DFT results

According to PBEsol, beta′-MgAg has an average volume per atom of 17.7 Å³/atom. When it is measured, the volume is 16.85 Å³/atom (diffraction).
According to PBE+D3(BJ), trigonal ordered In₀.₂₅Ga₀.₇₅Se₀.₅S₀.₅ in P3m1, trigonal (under biaxial strain of +3.6% in the (101̄0) plane, other dimensions fixed) has a theoretical bandgap energy of 0.64 eV.
At the PBE level, diamond cubic Si in Fd-3m shows a theoretical bandgap energy of 0.61 eV. When it is measured, the band gap is 1.1 eV (crystalline).
At the GLLB-SC level, trigonal ordered WS₁.₅Se₀.₅ in P3m1, trigonal (ε_[112̄0] = +3%, uniaxial) shows a reciprocal of the direction-averaged inverse hole effective mass of 0.656 m_0.
At the PBEsol level, In2GaP2As in P3m1 shows a Debye temperature derived from elastic moduli of 303.9 K.
According to CHGNet 0.3.0 (machine-learned potential), monoclinic Ni3 Pt1 Si4 in Pm, monoclinic (ε_[010] = +3%, uniaxial) has an average volume per atom of 13.1 Å³/atom.
At the PBEsol level, trigonal ordered ZnS₀.₆₂₅Se₀.₃₇₅ in P3m1, trigonal (+2% (0001) biaxial strain) shows an average volume per atom of 21.0 Å³/atom.
According to PBE, tetragonal O4 Sn1 W1 in P4/mmm, tetragonal (-1.2% (110) biaxial strain) has an average volume per atom of 10.6 Å³/atom. Experiment gives unstrained O4 Sn1 W1 (Pnna) a volume of 13.65 Å³/atom (diffraction).
At the PBEsol level, InGaPAs in R3m (+0.5% biaxial strain in the (0001) plane) shows a lowest Γ-point phonon frequency excluding acoustic modes (imaginary reported as negative) of 52.89 cm^-1.
According to AM05, Sc3InN4 in C2/m (C2/m order with 46% unlike pairs) has a theoretical bandgap energy of 1.09 eV.
According to r²SCAN, D022 Mn3Ga in I4/mmm has a near-Fermi-level density of states (DOS, window half-width ≈ 0.2 eV) of 0.538 states/eV per atom, a mean Fermi velocity ⟨vF⟩ of 3.581 10⁵ m/s, a DOS spin polarization near EF of -60.12 % and a highest spin moment of any atom of 3.373 μB. Experiment gives it an ordered moment of 3 μB (powder, for Mn, neutron diffraction).
According to PBE, orthorhombic O3 Pb1 Ti1 in Amm2, orthorhombic has a unit cell dimension a of 3.908 angstrom, a b-axis length of 5.692 angstrom, a c of 5.848 angstrom, a mass density of 7.738 g/cm³, an avg. NN distance rNN of 1.985 angstrom and a shortest Ti–neighbor distance in the first coordination shell of 1.832 angstrom. In experiments on O3 Pb1 Ti1 (P4mm), the density is 7.9 g/cm³ (single crystal).
At the PBEsol level, tetragonal Al1 Nb1 O6 Sr2 in P4/mmm, tetragonal shows an average volume per atom of 11.9 Å³/atom.
At the PET-OMat-S (machine-learned potential) level, hexagonal Ga2 In1 Mn9 in P6̄2m, hexagonal (+2% (0001) biaxial strain) shows an average volume per atom of 13.2 Å³/atom.
According to LDA, orthorhombic Al1 Nb1 O4 in Imm2, orthorhombic (+2% (001) biaxial strain) (remark: doubtful) has an electron effective mass of 2.82 m_0.
At the LDA level, RbCdF3 in Pm-3m shows an E_f of -2.59 eV atom⁻¹.
According to GFN1-xTB (tight binding), α-Ti in P6₃/mmc, hexagonal (+1.8% shear, axes [0001] and [11̄00]) has a total energy per atom referenced to zero strain of 0.831 meV/atom and a shear stress component of 0.831 GPa.
At the PET-MAD-S 1.6 (machine-learned potential) level, orthorhombic ordered Sn₀.₅Si₀.₅O₂ in C222₁, orthorhombic (+1% (001) biaxial strain) shows an average volume per atom of 16.6 Å³/atom.
At the PBE level, hexagonal I1 Li1 O3 in P6₃, hexagonal (+1% (0001) biaxial strain) shows a perpendicular strain ε⊥ along the (0001) normal of -0.067 %.
According to HSE06, an isolated sheet of ordered Hf₀.₅Zr₀.₂₅Ti₀.₂₅NBr (strained +2.25% along both in-plane axes) (remark: doubtful) has an electron affinity (EA) of 4.87 eV.
At the PBEsol level, tetragonal Cu2 Pd1 Ti1 in P4/mmm, tetragonal shows a near-Fermi-level density of states (DOS, window half-width ≈ 0.2 eV) of 1.455 states/eV per atom, a mean Fermi velocity ⟨vF⟩ of 1.840 10⁵ m/s, a DOS spin polarization near EF of 24.49 % and a highest spin moment of any atom of 0.523 μB.
According to PBE+U, Gd3Au3As4 in I-43d has a highest spin moment of any atom of 6.900 μB.
According to rigid-ion Morse (force field), MnO in R-3m (-1.5% biaxial strain in the (0001) plane) has an average volume per atom of 10.7 Å³/atom. Experimentally, unstrained MnO (Fm-3m) has a volume of 10.98 Å³/atom (diffraction).
According to PBE, Ni in Fm-3m (no spin) has a unit cell dimension a of 3.510 angstrom, a mass density of 9.013 g/cm³ and an avg. NN distance rNN of 2.482 angstrom. When Ni (Fm-3m) is measured, the density is 8.9 g/cm³ (fibre). When Ni (fcc, Fm-3m) is measured, a = 3.52 Å (298 K).